[PBEsol] Pt2GaBi (Pmmn, No. 59), -1% biaxial strain in the (001) plane: atomic volume = 19.4 Å³ per atom
[PBEsol] Hf4TiN5 (C2/m): atomic volume = 11.0 Å³ per atom
[PET-OMat-S (machine-learned potential)] LiCa2LaTi4O12 (I4/mmm, No. 139): atomic volume = 11.8 Å³ per atom
[PBEsol] Li3Ge (Fm-3m, No. 225) (remark: doubtful): atomic volume = 14.6 Å³ per atom
[MACE-MPA-0 (machine-learned potential)] In2GaAlAs4 (P-42m, No. 111): atomic volume = 26.6 Å³ per atom
[PET-OMat-S (machine-learned potential)] Cu3Au-type TiPt3: atomic volume = 15.3 Å³ per atom [experimental value: volume 14.80 Å³/atom (diffraction)]
[PBE] Si2CGe (P-4m2, No. 115): atomic volume = 15.4 Å³ per atom
[SevenNet-0+D3(BJ) (machine-learned potential)] LiSbO2 (P3m1, No. 156): atomic volume = 14.4 Å³ per atom
[PBEsol] Cd3MgS2Se2 (Cmm2): atomic volume = 25.8 Å³ per atom
[PET-MAD-S 1.6 (machine-learned potential)] Cs2FBr (P4/mmm, No. 123): atomic volume = 32.0 Å³ per atom
[CHGNet 0.3.0 (machine-learned potential)] Ni (nickel): atomic volume = 10.8 Å³ per atom [experimental value: volume 10.94 Å³/atom (diffraction)]
[PBE+D3(BJ)] P (phosphorus) (Cmce, No. 64): atomic volume = 17.6 Å³ per atom [experimental value: volume 19.03 Å³/atom (293 K, diffraction)]